Computed values

## Cu1 La1 Se2 [No. 14]
r2SCAN results
calculated band gap E_g: 1.21 eV

## lucabindiite (KAs4O6Cl)
HSE06 results
calculated band gap E_g: 4.60 eV

## Ca2OsH6 [Fm-3m]
HSE06 results
calculated band gap E_g: 4.00 eV

## MgGa2S4 [I-4]
r2SCAN results
calculated band gap E_g: 3.36 eV

## Be2 O4 Si1 [No. 82]
DD-r2SCANH results
calculated band gap E_g: 10.38 eV
experiment: Be2 O4 Si1 (R-3): band gap 8.5 eV (single crystal, 300 K, estimate from VUV reflection and luminescence excitation spectra)

## Mg2 O4 Si1 [No. 227]
DD-r2SCANH results
calculated band gap E_g: 9.19 eV
experiment: Mg2 O4 Si1 (forsterite, Pnma): band gap 8.8 eV

## F7 Tl1 Y2 [No. 65]
HSE06 results
calculated band gap E_g: 6.62 eV

## CdAs2O6 [P-31m]
HSE06 results
calculated band gap E_g: 4.20 eV

## Cd1 K4 Mg1 O4 [No. 5]
r2SCAN results
calculated band gap E_g: 2.39 eV

## Ba2 Nb4 O7 [No. 139]
r2SCAN+rVV10 results
calculated band gap E_g: 0.00 eV

## O4 Rb4 Th1 [No. 114]
HSE06 results
calculated band gap E_g: 3.39 eV

## Br3 Cl1 K2 Sr1 [No. 5]
HSE06 results
calculated band gap E_g: 5.49 eV

## Li2ZnIn2O5 [Cm]
r2SCAN results
calculated band gap E_g: 2.39 eV

## InZrF7 [P21]
HSE06 results
calculated band gap E_g: 7.44 eV

## Rh7 Si6 Te8 [No. 14]
r2SCAN results
calculated band gap E_g: 0.00 eV

## O5 Sb1 Ta1 [No. 2]
DD-r2SCANH with spin-orbit coupling results
calculated band gap E_g: 5.37 eV